{"compound": "YScAuGa", "space_group": "P-43m", "system": "+1.6% biaxial strain in the (001) plane, other dimensions held", "method": "PBEsol", "average nearest-neighbor distance [angstrom]": 2.985, "shortest Au nearest-neighbour distance [angstrom]": 2.965, "maximum first-shell bond length around gold [angstrom]": 3.052}
{"compound": "diamond cubic Si", "space_group": "Fd-3m", "system": "at 1.5 GPa", "method": "PBE", "GH [GPa]": 64.33, "VRH-averaged elastic modulus E [GPa]": 157.7, "c11 [GPa]": 161.3, "c12 [GPa]": 62.94, "c44 [GPa]": 77.01, "measured": "Si (Fd-3m) at ambient pressure: shear modulus = 64.1 GPa, Young's modulus = 170 GPa (single crystal, bulk value), C11 = 165.78 GPa (single crystal, 298 K), C44 = 79.6 GPa (single crystal, 298 K, adiabatic); Si (diamond, Fd-3m) at ambient pressure: C12 = 63.94 GPa (single crystal)"}
{"compound": "GdTaP2Cl2", "space_group": "#166", "method": "PBE", "a [angstrom]": 4.680, "c-axis length [angstrom]": 20.91, "theoretical density [g/cm3]": 5.917, "average nearest-neighbor distance [angstrom]": 2.592}
{"compound": "VRu2NbO8", "space_group": "#6", "method": "PBEsol", "remark": "doubtful: the average over energy may be far from the value at the Fermi level itself, and can even change the other way", "density of states N(E) averaged over approximately EF ± 0.4 eV [states/eV per atom]": 0.533}
{"compound": "Ge2Si", "space_group": "#119", "system": "-1% biaxial strain in the (110) plane", "method": "r²SCAN", "hole conductivity effective mass (directional harmonic mean) [m0]": 0.133, "elastic strain energy [meV atom⁻¹]": 2.408, "mean biaxial stress (tension positive) [GPa]": -1.651}
{"compound": "ordered TiSi0.5Ge0.5", "space_group": "#12", "method": "PBEsol", "shortest Ge nearest-neighbour distance [angstrom]": 2.616, "maximum first-shell bond length around germanium [angstrom]": 2.879}
{"compound": "alpha-cristobalite SiO2", "space_group": "P41212", "method": "PBEsol+D3(BJ)", "formation energy [eV/atom]": -2.88, "measured": "formation enthalpy = -216.9 kcal/mol (α-cristobalite, 298 K)"}
{"compound": "24R-silicon carbide", "system": "+1% biaxial strain in the (0001) plane", "method": "PET-OMat-S (machine-learned potential)", "mean atomic volume [Å³/atom]": 10.7, "measured": "unstrained SiC (24-layer polytype, R3m): volume = 10.37 Å³/atom (diffraction)"}